First-principles data

(100) O2 Si1 surface (Pna21, orthorhombic), 5.1 Å film by r2SCAN meta-GGA => calculated band gap 6.37 eV; vs expt.: bulk O2 Si1 (phase not stated): band gap 9.0 eV (indirect)
MgCd3S2Se2 (Cm) by HSE06@PBE => calculated band gap 2.06 eV
MgPb (R-3m), (11-20) surface, 8.9 Å film by GGA-PBEsol => calculated band gap 0.00 eV
S3 Se1 W2 (Cm, monoclinic) by PBE+D3(BJ) => calculated band gap 0.86 eV
(110) Ag2 Al1 Cu2 surface (I4mm, tetragonal), 4.2 Å film by r2SCAN meta-GGA => calculated band gap 0.00 eV
Ga5P2As3 (R3m), (11-20) surface, 3.9 Å film by r2SCAN meta-GGA => calculated band gap 2.00 eV; vs expt.: bulk GaAs0.6P0.4 (alloy, F-43m): band gap 1.91 eV (300 K)
Ga2 S1 Se1 (P-3m1, trigonal), 2D form, 2 layers by HSE06@PBE => calculated band gap 2.63 eV
Al5 As2 P3 (Imm2, orthorhombic) by RPBE => calculated band gap 1.38 eV
β-Nb2N (P-31m, trigonal) by RPBE => calculated band gap 0.00 eV; vs expt.: Nb2N (phase not stated): band gap 0 eV (a metal, no gap)
Bi3 Mg2 O12 Sb1 (Cmm2, orthorhombic) by DFT-LDA => calculated band gap 0.00 eV
C2 Si1 Sn1 (R3m, rhombohedral) by GW (G0W0 from PBE) => calculated band gap 1.49 eV
cubic SrSnO3 by PBE+D3(BJ) => calculated band gap 0.72 eV; vs expt.: SrSnO3 (Pnma): optical gap 3.88 eV (298 K, direct allowed, undoped sample, UV-visible absorption)
(10-10) Ga1 N2 Sc1 surface (R-3m, rhombohedral), 5.4 Å film by HSE06 hybrid DFT => calculated band gap 1.78 eV
(010) Hf3 O8 Ti1 surface (Immm, orthorhombic), 10.0 Å film by DFT-LDA => calculated band gap 2.20 eV
Mo1 Se1 Te1 (R3m, rhombohedral), 2D form, 1 layer by DFT-LDA => calculated band gap 1.40 eV
(10-10) wurtzite InP surface, 10.7 Å film by r2SCAN meta-GGA => calculated band gap 1.38 eV; vs expt.: InP (P63mc): band gap 1.42 eV (nanostructure, 300 K, photoluminescence)
(10-10) hexagonal ZnTe surface (P63mc, hexagonal), 11.1 Å film by PBE+D4 => calculated band gap 1.74 eV; vs expt.: ZnTe (P63mc): band gap 2.3 eV (nanostructure, micro-photoluminescence of single nanowires at room temperature)
Ge2SbInS5 (P3m1), sheet, 1 layer by HSE06@PBE => calculated band gap 1.25 eV
(010) Ge1 O4 Si1 surface (P21212, orthorhombic), 4.7 Å film by GGA-PBEsol => calculated band gap 3.68 eV
Sn2S3Se (Cm) by HSE06@PBE => calculated band gap 1.79 eV
(010) Al2 N3 Ru1 surface (Pmmn, orthorhombic), 4.2 Å film by DFT-LDA => calculated band gap 0.00 eV
Cd3ZnSe4 (Pc) by HSE06 hybrid DFT => calculated band gap 1.68 eV
S1 Sb1 Sc1 Se2, 2D form by DFT-LDA => calculated band gap 1.26 eV
S1 Se1 W1 (R3m, rhombohedral), 2D form, 4 layers by PBE+D3(BJ) => calculated band gap 0.00 eV; vs expt.: S1 Se1 W1 (R3m): optical gap 1.77 eV (film, 1 layer, 295 K, micro-photoluminescence peak)
(11-20) Ir1 Ni1 Pd2 Si2 surface (P3m1, trigonal), 7.9 Å film by r2SCAN meta-GGA => calculated band gap 0.00 eV
(11-20) Ag1 Cd1 surface (P-6m2, hexagonal), 9.0 Å film by GGA-PBEsol => calculated band gap 0.00 eV; vs expt.: bulk Ag1 Cd1 (Pm-3m): band gap 0 eV (metallic, no gap)
(110) Ba2 H6 Pt1 surface (Cmce, orthorhombic), 10.9 Å film by HSE06 hybrid DFT => calculated band gap 2.93 eV
O4 Pb3 Sn1 (I4mm, tetragonal), 2D form, 2 layers by rev-vdW-DF2 => calculated band gap 1.52 eV
(11-20) In1 N4 Sc3 surface (R-3m, rhombohedral), 8.1 Å film by GGA-PBE => calculated band gap 0.52 eV
(10-11) hexagonal close-packed Os surface, 12.5 Å film by GGA-PBEsol => calculated band gap 0.00 eV; vs expt.: bulk Os (P63/mmc): band gap 0 eV (a metal, no gap)
As2 Ga3 In3 P3 Sb1 (Pm, monoclinic) by MS2 (remark: doubtful: the gap is so narrow that the bands may be crossed or inverted) => calculated band gap 0.12 eV
CsCl-type CsH (Pm-3m), (110) surface, 13.6 Å film by DFT-LDA => calculated band gap 2.09 eV; vs expt.: CsH (Fm-3m): band gap 4.4 eV (at zero pressure)